Simulation summary

r2SCAN predicts that La2O5Pd2 (No. 84) (at 300 K) has a third-order force as a percentage of the second-order force for classical thermal displacements of 16, a 4ph percentage of the scattering rate of heat-carrying modes of 3 and a wave-like tunneling share of κL in percent of 4.

r2SCAN gives Cr2AlC (R-3m) a calculated energy band gap of 0.0 eV. Measurements on Cr2AlC (P63/mmc) find a band gap of 0 eV (a metal, no gap).

HSE06 predicts that BiCePd (No. 216) has an optical dielectric constant of 17.0, an index of refraction of 4.12, a refractive index anisotropy (Δn) of 0.000, a sub-bandgap reflectance of 0.371 and an αe of 16.0 Å³ per formula unit.

r2SCAN with spin–orbit coupling predicts that positive charge carriers (holes) in Dion–Jacobson layered perovskite CsNb3O10Sr2 has a Seebeck coefficient at 600 K and a carrier concentration of 1e+18 cm⁻³ of 804 μV K⁻¹, a Seebeck coefficient at 600 K and a carrier concentration of 1e+19 cm⁻³ of 606 μV K⁻¹, a Seebeck coefficient at 600 K and a carrier concentration of 1e+20 cm⁻³ of 407 μV K⁻¹ and a Seebeck coefficient at 600 K and a carrier concentration of 1e+21 cm⁻³ of 208 μV K⁻¹.

r2SCAN+U gives GaNiO3 (No. 2) a one-dimensional rms displacement of Ni atoms at 0 K of 0.034 Å, a one-dimensional rms displacement of Ga atoms at 0 K of 0.036 Å and a one-dimensional rms displacement of O atoms at 0 K of 0.051 Å.

r2SCAN gives Ge3PtSr (No. 107) a phonon cut-off frequency ν_max of 242 cm^-1, an average phonon frequency of 134 cm^-1, a Debye temperature θD from the average phonon frequency of 257 K, a largest phonon DOS gap of 0 cm^-1, a ZPE of 24.9 meV/atom and a specific heat cv at 298 K of 0.240 kJ/(kg K). As measured, it has a Debye temperature of 271 K (polycrystal, calorimetric, low-temperature heat capacity).

HSE06 gives free carriers (electrons) in α-dibismuth trimolybdenum dodecaoxide a Seebeck coefficient at 300 K and a carrier concentration of 1e+18 cm⁻³ of -639 μV K⁻¹, a Seebeck coefficient at 300 K and a carrier concentration of 1e+19 cm⁻³ of -440 μV K⁻¹, a Seebeck coefficient at 300 K and a carrier concentration of 1e+20 cm⁻³ of -246 μV K⁻¹ and a Seebeck coefficient at 300 K and a carrier concentration of 1e+21 cm⁻³ of -82 μV K⁻¹.

r2SCAN predicts that titania-B (remark: without LO-TO splitting) has a highest phonon wavenumber at q = 0 (without LO–TO splitting) of 850 cm^-1. Experimentally, TiO2 (C2/m) has a highest zone-centre phonon of 857 cm⁻¹ (nanostructure, Raman spectroscopy).